According to DFT-r2SCAN, AlFe₂Pd₈ (space group C2/m, No. 12) has a calculated band gap of 0.00 eV.

According to DFT-r2SCAN, Ag₂Al₂Mg (space group C2/m, No. 12) has a calculated band gap of 0.00 eV.

At the DFT-r2SCAN level, Mn₄Ti₅W (space group P4/mmm, No. 123) shows a calculated band gap of 0.00 eV.

At the DFT-HSE06 level, SrAu5Al (space group I-4m2) shows a calculated band gap of 0.00 eV.

At the r²SCAN+U level, FeMg₂NbO₆ (space group R3, No. 146) shows a calculated band gap of 2.89 eV.

According to DFT-HSE06, Cl₄K₂Se (space group I4/mmm, No. 139) has a calculated band gap of 3.31 eV.

According to DFT-HSE06, Ag₂Cr₃NbS₈ (space group P2/m, No. 10) has a calculated band gap of 0.86 eV.

According to DFT-HSE06, I₂SSr₂ (space group R3̄m, No. 166) has a calculated band gap of 3.90 eV.

At the DFT-HSE06 level, usovite-type Ba₂CaCr₂CuF₁₄ shows a calculated band gap of 4.49 eV.

According to DFT-HSE06, Tl2BiF5 (space group Immm) has a calculated band gap of 4.68 eV.

At the DFT-r2SCAN level, Mn₄TaW (space group F4̄3m, No. 216) shows a calculated band gap of 0.00 eV.

According to DFT-HSE06, Ga₂Ge₃Sr₃ (space group Cmcm, No. 63) has a calculated band gap of 0.00 eV.

At the DFT-r2SCAN level, In₂Sn₅ (space group Immm, No. 71) shows a calculated band gap of 0.00 eV.

According to DFT-HSE06, Cl₅FRb₂Si (space group I4mm, No. 107) has a calculated band gap of 5.00 eV.

At the DFT-r2SCAN level, Ag₄In₃MgSr₂ (space group P4̄m2, No. 115) shows a calculated band gap of 0.00 eV.

At the DFT-HSE06 level, NbW2Te2Se4 (space group P3m1) shows a calculated band gap of 0.00 eV.

According to DFT-HSE06, KSe₄TeTl (space group Cm, No. 8) has a calculated band gap of 1.23 eV.

According to DFT-r2SCAN, La2O2(CO3) (space group Cmcm) has a calculated band gap of 4.31 eV.

According to r²SCAN+rVV10, CaS₄TaTl (space group P2₁/m, No. 11) has a calculated band gap of 2.65 eV.

At the DFT-r2SCAN level, CaCu₅Ga₂ (space group Immm, No. 71) shows a calculated band gap of 0.00 eV.

At the r²SCAN+U level, CKMnO₇P (space group P2₁, No. 4) shows a calculated band gap of 2.27 eV.

According to r²SCAN+U, Ni₂O₄Zn (space group P1, No. 1) has a calculated band gap of 0.10 eV.

At the DFT-r2SCAN level, Cr₃V₂W (space group Cmmm, No. 65) shows a calculated band gap of 0.00 eV.

Experiment gives Cu2CdGeSe4 (I-42m) a band gap of 1.29 eV (300 K). According to DFT-HSE06, tetragonal copper cadmium germanium selenide has a calculated band gap of 0.85 eV.